Calculated properties

With r2SCAN+U, we obtain for PdMnLi$_4$O$_6$ (C2) a Mn atomic magnetic moment μ(Mn) of 2.63 μ_B.
With r2SCAN+rVV10, we obtain for PuKS$_2$ (R$\bar{3}$m) a Pu atomic magnetic moment μ(Pu) of 4.74 μ_B and a S atomic magnetic moment μ(S) of -0.06 μ_B.
With r2SCAN+rVV10, we obtain for YCeK$_2$Se$_4$ (P2/m) a Ce atomic magnetic moment μ(Ce) of 1.01 μ_B.
With r2SCAN+U, we obtain for InNiNa$_2$O$_4$ (P2/m) a Ni atomic magnetic moment μ(Ni) of 1.12 μ_B.
Calculations on BaCoNpO5 (C2/c) with r2SCAN+U yield a Co atomic magnetic moment μ(Co) of 2.47 μ_B and a Np atomic magnetic moment μ(Np) of 1.11 μ_B.
With r2SCAN+rVV10, we obtain for AgGdRbTe$_3$ (Cmcm) a Gd atomic magnetic moment μ(Gd) of 7.03 μ_B.
With DFT-r2SCAN, we obtain for Cr$_2$ZnSe$_4$ (Fd$\bar{3}$m) a Cr atomic magnetic moment μ(Cr) of 2.92 μ_B and a Se atomic magnetic moment μ(Se) of -0.09 μ_B. As measured, it has an ordered moment of 3.04 μB (for Cr, at 1.5 K, by neutron diffraction, on a powder).
With r2SCAN+rVV10, we obtain for InCe$_3$K$_3$Se$_8$ (R$\bar{3}$m) a Ce atomic magnetic moment μ(Ce) of 0.73 μ_B.